Computed values

Task: estimate the PBE+D3(BJ) result for LaOBiSe2 (P4/nmm) (on the lattice of LaOBiS2) (remark: without LO-TO splitting).
Answer: top optical phonon 475 cm⁻¹

In experiments on unstrained ZnS (F-43m), the highest zone-centre phonon is 277 cm⁻¹ (Raman scattering at room temperature).
Q: What does DFT (PBE) give for zincblende ZnS (F-43m, #216) (+2.4% (001) biaxial strain, out-of-plane dimension fixed) (remark: without LO-TO splitting)?
A: The top optical phonon is 237 cm⁻¹.

Task: estimate the optB88-vdW result for hexagonal B2NP (P-6m2, #187) (remark: without LO-TO splitting).
Answer: top optical phonon 1330 cm⁻¹

Task: estimate the DFT (PBE) result for monoclinic ScInSi2O7 (C2, #5) (remark: without LO-TO splitting).
Answer: top optical phonon 1100 cm⁻¹

In experiments on TiO2 (anatase, I41/amd) at ambient pressure, the highest zone-centre phonon is 639 cm⁻¹ (powder, Raman).
Q: What does DFT (PBEsol) give for anatase (TiO2) (under 12 GPa) (remark: without LO-TO splitting)?
A: The top optical phonon is 662 cm⁻¹.

Q: What does MACE-MPA-0 (machine-learned potential) give for hexagonal Rh (P63/mmc, #194) (remark: without LO-TO splitting)?
A: The top optical phonon is 226 cm⁻¹.

Task: estimate the Stillinger-Weber (force field) result for trigonal Hg3S2Se (P3m1, #156) (remark: without LO-TO splitting).
Answer: top optical phonon 343 cm⁻¹

Q: What does PBE+D3(BJ) give for trigonal HfSSe (P3m1, #156) (+2% biaxial strain parallel to (0001)) (remark: without LO-TO splitting)?
A: The top optical phonon is 291 cm⁻¹.

Q: What does DFT (PBEsol) give for rhombohedral AlBN2 (R3m, #160) (+2% biaxial strain parallel to (0001)) (remark: without LO-TO splitting)?
A: The top optical phonon is 1018 cm⁻¹.

Task: estimate the PET-OMat-S (machine-learned potential) result for CuPt-ordered In0.5Ga0.5Sb (+2% biaxial strain parallel to (0001)) (remark: without LO-TO splitting).
Answer: top optical phonon 188 cm⁻¹

Task: estimate the DFT (PBE) result for monoclinic Al4PAs2Sb (Cm, #8) (remark: without LO-TO splitting).
Answer: top optical phonon 402 cm⁻¹

Task: estimate the PET-OMAD-S+D3(BJ) (machine-learned potential) result for hexagonal indium telluride InTe (P63/mmc, #194) (remark: without LO-TO splitting).
Answer: top optical phonon 209 cm⁻¹

Q: What does SevenNet-l3i5 (machine-learned potential) give for tetragonal WHfCN (P4/mmm, #123) (remark: without LO-TO splitting)?
A: The top optical phonon is 512 cm⁻¹.

Q: What does PET-MAD-S 1.6+D3(BJ) (machine-learned potential) give for tetragonal ordered Sc0.5Al0.5N (P4/mmm, #123) (remark: without LO-TO splitting)?
A: The top optical phonon is 664 cm⁻¹.

Q: What does MACE-MPA-0 (machine-learned potential) give for SnZr2NbO8 (P-4m2) (remark: without LO-TO splitting)?
A: The top optical phonon is 625 cm⁻¹.

Q: What does DFT (PBEsol) give for cubic intermetallic TiNb3Li4 (Im-3m, #229) (-2% biaxial strain parallel to (111)) (remark: without LO-TO splitting)?
A: The top optical phonon is 507 cm⁻¹.